Li₃OCl in Pm-3m; PBE; V/N: 11.7 Å³/atom
Mo2As3 in C2/m; r2SCAN; V/N: 17.4 Å³/atom
Sr₂NH in R-3m; r2SCAN; V/N: 19.8 Å³/atom
LiCr2SbO6 in Pmn21; r2SCAN; V/N: 10.4 Å³/atom
RbSrCl₃ in Pnma; r2SCAN; V/N: 33.5 Å³/atom
CsMgFeTe3 in Cmcm; r2SCAN+rVV10; V/N: 33.8 Å³/atom
K2BeSiS4 in C2; r2SCAN; V/N: 24.4 Å³/atom
Sc₆RhTe₂ in P-62m; r2SCAN; V/N: 22.1 Å³/atom [expt.: volume 22.00 Å³/atom (diffraction)]
FeNiSb₂ in Pnnm; r2SCAN; V/N: 18.1 Å³/atom
Rb₂CuRhBr₆ in C2/m; r2SCAN+rVV10; V/N: 26.9 Å³/atom
Ta4Co3 in P6/mmm; r2SCAN; V/N: 14.6 Å³/atom
CuVO₃ in P2₁/m, no spin; r2SCAN; V/N: 11.4 Å³/atom
Sr₂Mn₂NiAs₃ in P6₃/mmc; r2SCAN; V/N: 22.4 Å³/atom
LiV2O4 in Fd-3m; r2SCAN+U; V/N: 10.0 Å³/atom [expt.: volume 10.00 Å³/atom (295 K, diffraction)]
MnCrO2(OH)2 in Fdd2; r2SCAN+U; V/N: 8.1 Å³/atom
Ba₅Mn₆C₂P₆ in I4/mmm; r2SCAN; V/N: 22.8 Å³/atom